An As-on-Ta substitution (AsTa) in M'-YTaO4 [#13] (1-in-4 replacement) was studied in HSE06, where its calculated largest energy gap near the Fermi level equals 5.674 eV and its calculated E_LUMO − E_HOMO equals 5.674 eV. Measurements on YTaO4 (P2/c) find an optical gap of 5.1 eV (at an unstated temperature, from absorption and luminescence, on a powder).

AuCu2Sn3 [#164] was studied in r2SCAN+D3(BJ)-ATM, where its mean density of states in a window of roughly ±0.4 eV centred on EF equals 0.302 states/eV per atom.

Within r2SCAN, the (010) surface of MgCdTe2 [C2/m] (8.4 Å film) is found to have a VBM depth below vacuum of 5.04 eV.

A Ge-on-Pd substitution (GePd) in PdAl [#198] (1-in-16 replacement) was studied in r2SCAN, where its mean density of states in a window of roughly ±0.4 eV centred on EF equals 0.204 states/eV per atom.

Within PBEsol, a Zr2PdAl(110) slab [#123] (thickness t = 10.6 Å) is found to have a mean density of states in a window of roughly ±0.2 eV centred on EF of 0.798 states/eV per atom.

Within r2SCAN-L, a neutral Au vacancy (VAu) in Ca3Mg2Au3 [#193] (32-atom supercell, elemental reference states) (remark: doubtful: it includes the strain energy of another functional's geometry) is found to have an energy of formation of 1.68 eV.

Within PBEsol, neutral Ge on the Sr site (GeSr) in SrGeSe3 [#12] (30-atom supercell, elemental reference states) is found to have an energy of formation of 3.98 eV.

A Br-on-C substitution (BrC) (site 1 of 7) in 21R-SiC [#160] (14.3% Br substitution) was studied in TPSS, where its calculated E_LUMO − E_HOMO equals 0.000 eV.